PtRhCo$_2$ (P4/mmm, tetragonal) | DFT-r2SCAN | maximum magnetic moment on an individual atom 2.22 Bohr magnetons | saturation magnetization 1.22 T | absolute DOS spin polarization at E$_F$ 55 % | min(E$_{non}$-FM) − E$_{FM}$ 52 meV per magnetic atom
TcNiZnO$_4$ (Imm2, orthorhombic) | r²SCAN+U | maximum magnetic moment on an individual atom 1.66 Bohr magnetons | saturation magnetization 0.00 T | min(E$_{non}$-FM) − E$_{FM}$ -79 meV per magnetic atom
Fe$_2$BaO$_4$ (I422, tetragonal) | DFT-PBE | maximum magnetic moment on an individual atom 3.05 Bohr magnetons | saturation magnetization 0.00 T | min(E$_{non}$-FM) − E$_{FM}$ -530 meV per magnetic atom; vs observed: Fe2BaO4 (Cmc21): ordered moment 4.58 μB (for Fe)
Pt$_2$Ni$_2$FeTh (Cm, monoclinic) | DFT-r2SCAN | maximum magnetic moment on an individual atom 3.10 Bohr magnetons | saturation magnetization 0.48 T | absolute DOS spin polarization at E$_F$ 51 % | min(E$_{non}$-FM) − E$_{FM}$ 27 meV per magnetic atom
Os$_2$Re$_2$EuB$_4$ (P$\bar{4}$, tetragonal) | DFT-r2SCAN | maximum magnetic moment on an individual atom 6.62 Bohr magnetons | saturation magnetization 0.70 T | absolute DOS spin polarization at E$_F$ 23 % | min(E$_{non}$-FM) − E$_{FM}$ 2 meV per magnetic atom
CrRbO$_2$ (R$\bar{3}$m, rhombohedral) | DFT-r2SCAN (remark: the magnetic order is undecided) | maximum magnetic moment on an individual atom 2.51 Bohr magnetons | saturation magnetization 0.67 T | min(E$_{non}$-FM) − E$_{FM}$ -0.3 meV per magnetic atom
Ni$_8$Cs$_9$O$_{17}$ (P$\bar{1}$, triclinic) | DFT-r2SCAN (remark: the magnetic order is undecided) | maximum magnetic moment on an individual atom 0.97 Bohr magnetons | saturation magnetization 0.08 T | min(E$_{non}$-FM) − E$_{FM}$ 0.0 meV per magnetic atom
CmIrAl (Pnma) | DFT-r2SCAN | maximum magnetic moment on an individual atom 6.78 Bohr magnetons | saturation magnetization 0.00 T | absolute DOS spin polarization at E$_F$ 0.0 % | min(E$_{non}$-FM) − E$_{FM}$ -10 meV per magnetic atom
MoSi2-type Al$_2$Fe (I4/mmm, tetragonal) | DFT-r2SCAN | maximum magnetic moment on an individual atom 0.91 Bohr magnetons | saturation magnetization 0.00 T | absolute DOS spin polarization at E$_F$ 0.0 % | min(E$_{non}$-FM) − E$_{FM}$ -17 meV per magnetic atom
VTi$_3$S$_4$ (P$\bar{3}$m1, trigonal) | r²SCAN+D4 | maximum magnetic moment on an individual atom 2.01 Bohr magnetons | saturation magnetization 0.00 T | absolute DOS spin polarization at E$_F$ 0.0 % | min(E$_{non}$-FM) − E$_{FM}$ -85 meV per magnetic atom
C15 Fe$_2$Zr (Fd$\bar{3}$m, cubic) | DFT-r2SCAN | maximum magnetic moment on an individual atom 2.51 Bohr magnetons | saturation magnetization 0.93 T | absolute DOS spin polarization at E$_F$ 11 % | min(E$_{non}$-FM) − E$_{FM}$ 101 meV per magnetic atom; vs observed: ordered moment 2.11 μB (single crystal, for Fe, 4.2 K, polarized and unpolarized neutron diffraction), saturation moment per atom 1.047 μB (4.2 K, saturation magnetization)
FeAlO$_4$H$_2$ (Pm, monoclinic) | DFT-r2SCAN | maximum magnetic moment on an individual atom 3.83 Bohr magnetons | saturation magnetization 0.00 T | min(E$_{non}$-FM) − E$_{FM}$ -42 meV per magnetic atom
InCoSr$_2$O$_5$ (Ima2, orthorhombic) | DFT-r2SCAN (remark: the magnetic order is undecided) | maximum magnetic moment on an individual atom 2.35 Bohr magnetons | saturation magnetization 0.29 T | absolute DOS spin polarization at E$_F$ 58 % | min(E$_{non}$-FM) − E$_{FM}$ 2 meV per magnetic atom
SnCoZr (P$\bar{6}$2m, hexagonal) | DFT-r2SCAN | maximum magnetic moment on an individual atom 1.33 Bohr magnetons | saturation magnetization 0.00 T | absolute DOS spin polarization at E$_F$ 0.0 % | min(E$_{non}$-FM) − E$_{FM}$ -90 meV per magnetic atom
PtFeO$_4$ (Cmmm, orthorhombic) | DFT-r2SCAN | maximum magnetic moment on an individual atom 3.58 Bohr magnetons | saturation magnetization 0.00 T | absolute DOS spin polarization at E$_F$ 0.0 % | min(E$_{non}$-FM) − E$_{FM}$ -19 meV per magnetic atom
MnSr$_4$O$_5$ (P2$_1$/m, monoclinic) | DFT-r2SCAN | maximum magnetic moment on an individual atom 3.86 Bohr magnetons | saturation magnetization 0.00 T | min(E$_{non}$-FM) − E$_{FM}$ -103 meV per magnetic atom
NiBa$_3$O$_5$ (I4/mcm, tetragonal) | r²SCAN+rVV10 (remark: the magnetic order is undecided) | maximum magnetic moment on an individual atom 1.93 Bohr magnetons | saturation magnetization 0.31 T | absolute DOS spin polarization at E$_F$ 100 % | min(E$_{non}$-FM) − E$_{FM}$ 2 meV per magnetic atom
RhF$_6$ (Im$\bar{3}$m, cubic) | DFT-r2SCAN | maximum magnetic moment on an individual atom 1.34 Bohr magnetons | saturation magnetization 0.00 T | min(E$_{non}$-FM) − E$_{FM}$ -1 meV per magnetic atom
LiAgFe4O8 (R3m) | DFT-r2SCAN | maximum magnetic moment on an individual atom 3.86 Bohr magnetons | saturation magnetization 0.92 T | absolute DOS spin polarization at E$_F$ 29 % | min(E$_{non}$-FM) − E$_{FM}$ -173 meV per magnetic atom
FeNa$_2$F$_4$ (Pbam, orthorhombic) | r²SCAN+U (remark: the magnetic order is undecided) | maximum magnetic moment on an individual atom 3.44 Bohr magnetons | saturation magnetization 0.54 T | min(E$_{non}$-FM) − E$_{FM}$ 0.0 meV per magnetic atom
Fe$_2$BiAcO$_6$ (R3, rhombohedral) | r²SCAN+rVV10 | maximum magnetic moment on an individual atom 3.78 Bohr magnetons | saturation magnetization 0.00 T | min(E$_{non}$-FM) − E$_{FM}$ -325 meV per magnetic atom
EuCeN$_2$ (P4/mmm, tetragonal) | DFT-r2SCAN | maximum magnetic moment on an individual atom 6.34 Bohr magnetons | saturation magnetization 1.25 T | absolute DOS spin polarization at E$_F$ 91 % | min(E$_{non}$-FM) − E$_{FM}$ 41 meV per magnetic atom
rocksalt MnN (Fm$\bar{3}$m, cubic) | r²SCAN+rVV10 | maximum magnetic moment on an individual atom 3.28 Bohr magnetons | saturation magnetization 0.00 T | absolute DOS spin polarization at E$_F$ 0.0 % | min(E$_{non}$-FM) − E$_{FM}$ -122.4 meV per magnetic atom; vs observed: MnN (θ, tetragonally distorted rocksalt, I4/mmm): ordered moment 3.3 μB (for Mn, 298 K, neutron powder diffraction)
Fe$_{11}$CaO$_{16}$ (P1, triclinic) | r²SCAN+U | maximum magnetic moment on an individual atom 3.95 Bohr magnetons | saturation magnetization 0.82 T | min(E$_{non}$-FM) − E$_{FM}$ -158 meV per magnetic atom
Os$_2$TiZnSr$_4$O$_{12}$ (P$\bar{1}$, triclinic) | r²SCAN+U | maximum magnetic moment on an individual atom 1.24 Bohr magnetons | saturation magnetization 0.00 T | min(E$_{non}$-FM) − E$_{FM}$ -77 meV per magnetic atom
Ti$_2$RbHTe$_2$ (P4/mmm, tetragonal) | r²SCAN+rVV10 | maximum magnetic moment on an individual atom 0.08 Bohr magnetons | saturation magnetization 0.02 T | absolute DOS spin polarization at E$_F$ 14 %
AlMgTh (P$\bar{6}$2m, hexagonal) | DFT-r2SCAN (remark: the magnetic order is undecided) | maximum magnetic moment on an individual atom 0.05 Bohr magnetons | saturation magnetization 0.02 T | absolute DOS spin polarization at E$_F$ 1 % | min(E$_{non}$-FM) − E$_{FM}$ 0.5 meV per magnetic atom
OsFeMnNaO$_6$ (R3, rhombohedral) | DFT-r2SCAN | maximum magnetic moment on an individual atom 3.72 Bohr magnetons | saturation magnetization 0.67 T | absolute DOS spin polarization at E$_F$ 100 % | min(E$_{non}$-FM) − E$_{FM}$ 13 meV per magnetic atom
CrAgLiF$_6$ (C2/c, monoclinic) | r²SCAN+U (remark: the magnetic order is undecided) | maximum magnetic moment on an individual atom 2.20 Bohr magnetons | saturation magnetization 0.22 T | min(E$_{non}$-FM) − E$_{FM}$ 0.0 meV per magnetic atom
Co$_5$Fe$_9$Gd$_4$ (R$\bar{3}$m, rhombohedral) | DFT-r2SCAN | maximum magnetic moment on an individual atom 7.51 Bohr magnetons | saturation magnetization 0.00 T | absolute DOS spin polarization at E$_F$ 43 % | min(E$_{non}$-FM) − E$_{FM}$ -122 meV per magnetic atom
Co$_2$Sr$_2$O$_5$ (Pmmm, orthorhombic) | DFT-r2SCAN | maximum magnetic moment on an individual atom 2.57 Bohr magnetons | min(E$_{non}$-FM) − E$_{FM}$ -273 meV per magnetic atom; vs observed: SrCoO2.5 (Ima2): ordered moment 3.12 μB (for Co, give or take 0.13, the larger of two, on the octahedral site, at 10 K, by neutron diffraction, on a powder)
Fe$_2$O$_3$ (P3$_1$21, trigonal) | r²SCAN+U | maximum magnetic moment on an individual atom 3.64 Bohr magnetons | saturation magnetization 0.00 T | min(E$_{non}$-FM) − E$_{FM}$ -301 meV per magnetic atom; vs observed: Fe2O3 (maghemite): saturation magnetisation 0.52 T; Fe2O3 (α, R-3c): ordered moment 4.9 μB (for Fe, 4.2 K)